Calculated properties

According to DFT-PBEsol, BaSr2Pb3Se5S (P1) has an aggregate compressional wave velocity VP of 3.636 km s⁻¹, a transverse elastic wave velocity in the polycrystal of 2.041 km s⁻¹ and a θD from the mean sound velocity of 218.5 K.

According to PET-MAD-S 1.6 (machine-learned potential), wurtzite InAs (P63mc) (+1% uniaxial strain along [11-20]) (remark: without LO-TO splitting) has a top zone-centre optical mode of 208 1/cm. When InAs (P63mc) is measured, the highest zone-centre phonon is 217.2 cm⁻¹ (nanostructure, 78 K, Raman scattering).

At the DFT-PBEsol level, PbZn3Se2Te2 (Amm2) (remark: without LO-TO splitting) shows a top zone-centre optical mode of 217 1/cm.

At the DFT-r2SCAN level, Li2GeMoN4 (I-4) shows a volume per atom of 11.8 Å³ per atom.

According to DFT-HSE06, Ni4Au (R-3m) (remark: doubtful: the cell isn't fully relaxed) has a density of states within about 0.2 eV of the Fermi energy of 0.466 states/eV per atom, a spin polarisation in the vicinity of the Fermi level of -51.26 % and a highest spin moment of any atom of 1.059 μ_B.

According to DFT-HSE06, Cs2TiBr4Cl2 (I4/mmm) (on the lattice of Rb2TiBr4Cl2) has a computed minimum direct band gap of 2.627 eV.

According to optPBE-vdW, ordered Mg0.2Cd0.4Zn0.4O (R3m) has a computed E_gap of 0.36 eV.

According to DFT-r2SCAN, ordered AlP0.4As0.6 (I-4m2) (at 3 GPa) has an ε(0) of 9.7.

According to PET-OMat-S+D3(BJ) (machine-learned potential), HfZrNiS4 (Cm) (+2% biaxial strain in the (001) plane, other dimensions held) (remark: without LO-TO splitting) has a top zone-centre optical mode of 378 1/cm.

According to DFT-r2SCAN, CsMgZn3Sb3 (Pmm2) (on the lattice of CsMgZn3As3) (remark: without LO-TO splitting) has a top zone-centre optical mode of 305 1/cm.

According to DFT (LDA), GeIBr2 (C2/m) (at 8 GPa) has a computed E_gap of 1.45 eV.

At the MS1 level, ordered CdS0.5Se0.5 (R3m) (+3% biaxial strain in the (0001) plane, other dimensions held) shows a total energy per atom referenced to zero strain of 15.62 meV atom⁻¹ and a ⟨σ∥⟩ (tension positive) of 3.153 GPa.